Y3ScO6 (R-3) / r2SCAN / modulus of rigidity (G): 68 GPa / modulus of elasticity in tension: 179 GPa
BiSbS3 (R3m, no. 160) / r2SCAN+rVV10 / total magnetic moment per atom: 0.00 μ_B/atom
ZnWO4 (F-43m) / r2SCAN / self-trapping energy E_ST of a hole: 0.63 eV / separation between the STH level and the top of the valence band: 1.50 eV
SrSi8As3 (C2/m, no. 12) / r2SCAN / total magnetic moment per atom: 0.00 μ_B/atom
BaAlGeN3 (P2_1, no. 4) / HSE06 / total magnetic moment per atom: 0.00 μ_B/atom
NaLaSiO4 (Pnma, no. 62) / PBEsol ΔSCF, scaled to measurement / estimated lowest 4f→5d absorption energy of Ce³⁺: 3.50 eV
BaHfBi (I4/mmm, no. 139) / r2SCAN+rVV10 / ΔH_f: -0.50 eV/atom
TiV4O5 (I4/m, no. 87) / r2SCAN+U / highest magnetic moment on any atom: 2.20 μ_B / magnetization: 0.00 T / magnetic energy difference ΔE = E_other − E_FM (lowest-energy other order): -317 meV per magnetic atom
KCuSe (P6_3/mmc, no. 194) / r2SCAN / high-frequency dielectric constant ε_∞ (r2SCAN): 6.73
ordered In0.5Ga0.5F3 (R-3, no. 148) / r2SCAN+rVV10 / electron effective mass: 0.51 m₀
monoclinic wolframite-type copper(II) tungstate / r2SCAN+U / ΔH_f: -1.73 eV/atom; vs lab value: CuWO4 (P-1): formation enthalpy -1105 kJ/mol (298 K)
rubidium magnesium phosphate (Pnma, no. 62), spin-unpolarized / r2SCAN / ΔH_f: -2.71 eV/atom